DFT results

* β-quartz SiO2, under biaxial strain of +3% in the (11-20) plane, other dimensions fixed: PET-OMat-S (machine-learned potential) energy relative to the unstrained cell 23.73 meV/atom, mean in-plane stress, positive in tension 8.640 GPa
* BiTaO4 (Cmmm): GGA-PBE computed smallest direct gap 2.039 eV [expt.: BiTaO4 (P-1): band gap = 3.06 eV (powder, UV-vis diffuse reflectance)]
* MoTaSe2Te2 (No. 156): GGA-PBEsol (remark: doubtful: it includes the strain energy of another functional's geometry) formation energy -0.5 eV per atom
* copper zinc oxide (CuZnO2) (No. 216): revPBE density of states within about 0.4 eV of the Fermi level 0.724 states/eV per atom, energy relative to the P-4m2 order -14.55 meV/atom